First-principles data

Task: estimate the mBJ result for ordered Ba0.5Ca0.5Hf0.5Zr0.5O3 (space group I-4, No. 82).
Answer: calculated smallest direct gap 4.995 eV

Q: What does PET-OMAD-S+D3(BJ) (machine-learned potential) give for ordered In0.5Ga0.5S (space group P63mc, No. 186)?
A: The minimum optical phonon frequency ω_min at the Γ point (imaginary modes negative) is 25.10 cm-1.

Q: What does DFT-r2SCAN give for W2TiVO8 (space group Pmmm, No. 47) (remark: doubtful)?
A: The electronic density of states near the Fermi level (within about 0.4 eV) is 0.574 states/eV per atom.

Task: estimate the PBE+D3(BJ) result for Sb (space group Pm-3m) (at 4 GPa).
Answer: mean Fermi speed 16.52 10⁵ m/s

Task: estimate the DFT-PBE result for ordered Mg0.2Zn0.8O (space group R3m, No. 160) (under 5 GPa pressure).
Answer: cell volume per atom 12 Å³ per atom

Task: estimate the MACE-MPA-0 (machine-learned potential) result for MgInAlO4 (space group Imma, No. 74) (-0.75% (001) biaxial strain).
Answer: elastic strain energy 0.873 meV atom⁻¹ and average in-plane normal stress (+ tensile, − compressive) -1.627 GPa

Task: estimate the PBE+D3(BJ) result for PNbS4 (space group Cm, No. 8).
Answer: formation energy from the elements -0.6 eV per atom

Task: estimate the MACE-MPA-0 (machine-learned potential) result for ordered Ba0.5Sr0.5ZrS3 (space group P-6m2, No. 187).
Answer: minimum optical phonon frequency ω_min at the Γ point (imaginary modes negative) -101.5 cm-1

Task: estimate the DFT-PBE result for HfZrNbN3 (space group P3m1).
Answer: cell volume per atom 12 Å³ per atom

Q: What does DFT-PBEsol give for B1 TaC?
A: The density is 14.61 g/cm³, the mean distance to the closest neighbouring atom is 2.222 Å, the lattice parameter a is 4.444 Å and the average distance from the Ta site to its 6 nearest neighbors is 2.222 Å.
In the lab, TaC (Fm-3m) shows a density of 14.5 g/cm³ (cubic, 293 K) and a = 4.453 Å (polycrystal, X-ray diffraction).

Q: What does DFT-PBE give for HfTiCo3GeSi3 (space group Pm, No. 6) (sheared by +4.5% between the [010] and [001] axes)?
A: The mean distance to the closest neighbouring atom is 2.386 Å, the minimum distance from Hf to its nearest neighbors is 2.632 Å and the first-shell Hf bond distance (max.) is 3.187 Å.

Q: What does MACE-MPA-0 (machine-learned potential) give for Mn2NF (space group R-3m) (remark: not the ground state)?
A: The cell volume per atom is 15 Å³ per atom.

Q: What does DFT-PBE give for Zr2Si4CGe5 (space group P3m1, No. 156)?
A: The electronic density of states near the Fermi level (within about 0.4 eV) is 0.605 states/eV per atom.

Q: What does PET-OMat-S (machine-learned potential) give for B3AlN2P2 (space group P3m1)?
A: The C44 is 68.52 GPa, the VRH Poisson's ratio is 0.261, the polycrystalline P-wave velocity is 9.994 km s⁻¹, the transverse wave speed cT in a polycrystalline solid is 5.685 km s⁻¹ and the Debye temperature (elastic) is 866.2 K.

Task: estimate the PET-OMAD-S (machine-learned potential) result for TiWSi4 (space group F222) (-1.6% biaxial strain in the (001) plane).
Answer: elastic strain energy 7.208 meV atom⁻¹ and average in-plane normal stress (+ tensile, − compressive) -5.613 GPa

Q: What does DFT-PBE give for CsBaI3 (space group Pm-3m)?
A: The G_Hill is 4.44 GPa, the Young's modulus (Voigt–Reuss–Hill average) is 11.78 GPa, the C11 is 27.66 GPa, the C12 is 3.14 GPa and the C44 is 1.88 GPa.

Task: estimate the r2SCAN+D3(BJ) result for ordered Ge0.5Si0.5O2 (space group P63, No. 173) (remark: doubtful: it includes the strain energy of another functional's geometry).
Answer: formation energy from the elements -2.3 eV per atom

Task: estimate the DFT-PBE result for rock salt LiBr (space group Fm-3m, No. 225).
Answer: cell volume per atom 21 Å³ per atom
As measured, LiBr (Fm-3m) has a volume of 20.81 Å³/atom (diffraction).

Task: estimate the SevenNet-0 (machine-learned potential) result for Fe2MnNi (space group R-3m).
Answer: bulk modulus K 173 GPa

Task: estimate the PET-OMat-S (machine-learned potential) result for Ag (space group Fm-3m).
Answer: cell volume per atom 18 Å³ per atom
When Ag (Fm-3m) is measured, the volume is 17.05 Å³/atom (293 K, diffraction).

Task: estimate the DFT (LDA) result for Ga2AlSbAs2 (space group Cm, No. 8) (-2% (001) biaxial strain).
Answer: electron effective mass m* 0.06 mₑ

Task: estimate the rev-vdW-DF2 result for Cu2WS2Se2 (space group P2) (+3% uniaxial strain along [010]).
Answer: lattice parameter a 5.321 Å, unit-cell parameter b 5.611 Å, length of lattice vector c 5.439 Å, density 5.450 g/cm³, mean distance to the closest neighbouring atom 2.305 Å and minimum distance from Cu to its nearest neighbors 2.300 Å

Task: estimate the DFT-PBE result for BaAgAs (space group P63/mmc, No. 194) (+1.5% strain along the [0001] axis, no transverse cell relaxation).
Answer: calculated E_gap 0.0 eV

Task: estimate the RPBE result for GeZrO4 (space group Pc) (on the lattice of HfZrO4).
Answer: electron effective mass m* 0.97 mₑ